Within r2SCAN, In at the Au position (InAu) (next to 8 Au and 2 Zn) in BaAu11Zn in #12 (4.55% In doping) is found to have a density of electronic states g(E) within roughly 0.4 eV on either side of the Fermi level of 0.260 states/eV per atom.
Neutral antisite B on the As sublattice (BAs) (site 2 of 2) in B3N2As in #156 (48-atom supercell, elemental reference states) was studied in TM (remark: doubtful: it includes the strain energy of another functional's geometry), where its formation enthalpy equals -3.19 eV.
As substituting for S in RbAuHgS2 in P-1 (1 in 12) was studied in PBEsol, where its a-axis lattice constant equals 5.729 angstrom, its lattice parameter b equals 6.878 angstrom, its unit cell dimension c equals 7.329 angstrom, its mean nearest-neighbor distance dNN of the dopant site equals 2.402 angstrom and its per-atom volume change ΔV/V0 equals 0.721 %.
Within WC, the (100) surface of Sc2In3GaN6 in C2/m (4.8 Å film) (remark: doubtful) is found to have an E_vac − EF of 3.73 eV.
Within HSE06, Nb at the Zn position (NbZn) (site 2 of 2) in 4H-ZnS (1/16 substitution) is found to have a calculated largest gap near EF of 1.330 eV, a calculated energy gap between occupied and unoccupied states of 0.062 eV, a M_tot per cell of 3 Bohr magnetons and a largest local magnetic moment (spin contribution) of 1.671 Bohr magnetons. As measured, undoped ZnS (4H, P63mc) has a band gap of 3.85 eV.
the Pt3Sn (0001) surface in #194 (9.2 Å thin film) was studied in r2SCAN, where its density of electronic states g(E) within roughly 0.2 eV on either side of the Fermi level equals 0.640 states/eV per atom.
ordered CuCNTe0.25Se0.25S0.5 in #8 was studied in HSE06, where its mean nearest-neighbor distance dNN(Se) equals 1.819 angstrom and its mean nearest-neighbor distance dNN(Te) equals 2.032 angstrom.
Within HSE06+SOC, neutral antisite Y on the Li sublattice (YLi) in Cs2LiYI6 in #225 (40 atoms/cell) is found to have a calculated largest gap near EF of 2.913 eV, a M_tot per cell of 1.997 Bohr magnetons, a largest local magnetic moment (spin contribution) of 0.550 Bohr magnetons and a largest absolute orbital contribution to an atom's magnetic moment of 0.289 Bohr magnetons.
Within HSE06, the Mg2LaY2 (001) surface in #63 (11.0 Å thin film) is found to have a calculated electronic band gap of 0.00 eV.
Within PBE0, ZnCd3STe3 in R3m (remark: doubtful: it includes the strain energy of another functional's geometry) is found to have a ΔE_mix vs. P-43m Cd4STe3 and P-43m Zn4STe3 of 6.74 meV/atom.
the Fe5O8 (100) surface in #12 (4.8 Å thin film) was studied in LDA+U, where its magnetic moment equals 1.69 μ_B/atom.
Rb2CaZn2SeS3 in #8 was studied in LDA, where its electron effective mass equals 0.24 m_e.
ZrMo2O8 in C2/c was studied in r2SCAN, where its a-axis lattice constant equals 11.48 angstrom, its lattice parameter b equals 7.919 angstrom and its unit cell dimension c equals 7.480 angstrom. In the lab, it shows a = 11.433, b = 7.935, c = 7.46 Å (single crystal, single-crystal diffraction, on the paper's own axes).
Within rev-vdW-DF2, NbPtS4 in #10 is found to have a volume per atom of 19.5 Å^3/atom.
Cd4Hg2SeSTe4 in C222 was studied in LDA, where its elastic-constant Debye temperature TD equals 153.6 K.
Within PBEsol, Li4SnPbI8 in P-1 is found to have an electron effective mass of 0.28 m_e.
Within PBEsol, Li at the Ag position (LiAg) in ScPd2Ag in #123 (1/8 substitution) is found to have a density of electronic states g(E) within roughly 0.4 eV on either side of the Fermi level of 0.450 states/eV per atom.
A sheet of InGaTe2 in P-3m1 (1 layer) was studied in rVV10, where its cleavage energy Ecl equals 0.32 J/m^2.
Within PBEsol, CuCo2As2O8 in #2 is found to have a magnetic moment of 0.54 μ_B/atom.
Within PBEsol0, NbGa5Se9 in P1 (middle pair) (remark: doubtful: it includes the strain energy of another functional's geometry) is found to have a binding energy Eb of the defect pair (negative for attraction) of -0.026 eV.
Within r2SCAN-L, Cd at the Mg position (CdMg) (13-fold site) in Mg2Hf2Pt3 in #160 (1/8 substitution) is found to have a density of electronic states g(E) within roughly 0.4 eV on either side of the Fermi level of 0.396 states/eV per atom.
antiperovskite Sr3NBi was studied in LDA, where its aggregate compressional wave velocity VP equals 4.302 km s⁻¹, its polycrystalline transverse sound velocity equals 2.684 km s⁻¹ and its elastic-constant Debye temperature TD equals 294.8 K.
ZrNbCN in #156 was studied in PET-OMat-S (machine-learned potential), where its K0 equals 245 GPa.
Au4In3Sb in #25 was studied in LDA (remark: doubtful: it includes the strain energy of another functional's geometry), where its formation energy per atom equals -0.17 eV/atom.